Simulation summary

When the neutral selenium vacancy (VSe) (next to 3 Cd and 1 Zn) in CdZn2Se3 [P3m1, No. 156] (24-atom cell) is calculated with GGA-PBE, the mean outward NN displacement Δr around the defect is -0.275 Å and the largest host-atom relaxation distance is 0.540 Å.

When ScBi2FeO6 [R3, No. 146] is calculated with CHGNet 0.3.0 (machine-learned potential) (remark: not the ground state), the GH is 38.47 GPa, the Hill-averaged Young's modulus is 100.3 GPa, the second-order elastic constant C11 is 160.3 GPa, the second-order elastic constant C12 is 84.77 GPa, the second-order elastic constant C13 is 50.99 GPa and the second-order elastic constant C33 is 104.9 GPa.

In experiments on Fe (Im-3m), the saturation moment per atom is 2.22 μB (magnetization). When bcc iron [Im-3m, No. 229] is calculated with GGA-PBEsol, the magnetic moment is 2.1 Bohr magnetons per atom.

We ran LAK on the neutral zirconium vacancy (VZr) (site 3 of 3) in Zr6C5N [P-3m1, No. 164] (36-atom cell, from the pure elements) (remark: doubtful: it includes the strain energy of another functional's geometry) and found that its energy of formation is 9.4 eV.

When molybdenum-site antimony (SbMo) in MoSTe [P63mc, No. 186] (1 in 8) is calculated with MACE-MPA-0+D3(BJ) (machine-learned potential), the substitutional energy is 3.0 eV.

Experimentally, Ta2O5 (phase not stated) has an electron affinity of 3.3 eV. When the (010) face of tantala (Ta2O5) [Cmmm, No. 65] (6.4 Å film) is calculated with GGA-PBEsol, the electron affinity (EA) is 3.7 eV.

When the (100) surface of CoCu [C2/m] (20.6 Å film) is calculated with GGA-PBE, the near-Fermi-level density of states (DOS, window half-width ≈ 0.2 eV) is 0.973 states/eV per atom, the spin polarisation near the Fermi level is -65.66 % and the largest on-site spin moment is 1.720 μB.

When CeZr3O8 [Pm-3m, No. 221] is calculated with GGA-PBEsol, the bulk modulus B is 237 GPa.